Computed values

trigonal Sn3SiS2Se6 [P-3m1]
functional: PET-OMAD-S+D3(BJ) (machine-learned potential)
lowest optical phonon at the zone centre (negative if imaginary): 22.16 cm⁻¹

orthorhombic NiFe5 [Cmmm], +1.5% biaxial strain in the (001) plane
functional: DFT (PBE)
longest distance from Ni to its first shell of neighbours: 2.519 Å
strain normal to the (001) plane: -1.190 %

tetragonal ScFeLa2O6 [P4/mmm]
functional: DFT (LDA)
volume: 12 Å³ per atom

FePt2 [I4/mmm]
functional: PET-OMat-S (machine-learned potential)
volume: 15 Å³ per atom

hexagonal WSiC2 [P63mc]
functional: DFT (LDA)
density of states within about 0.2 eV of the Fermi level: 0.359 states/eV per atom

monoclinic Ti2SrBaO6 [Cm]
functional: DFT (PBE)
mean electron effective mass: 1.16 electron masses

zinc-blende SiGe, +1% biaxial strain in the (001) plane
functional: MACE-MPA-0 (machine-learned potential)
remark: without LO-TO splitting
highest zone-center phonon frequency: 310 cm⁻¹
expt.: Si0.5Ge0.5 (diamond-type random alloy, Fd-3m): highest zone-centre phonon = 490 cm⁻¹ (film, 300 K, Raman scattering)

rhombohedral AlInPAs [R3m]
functional: SevenNet-l3i5 (machine-learned potential)
lowest optical phonon at the zone centre (negative if imaginary): 77.65 cm⁻¹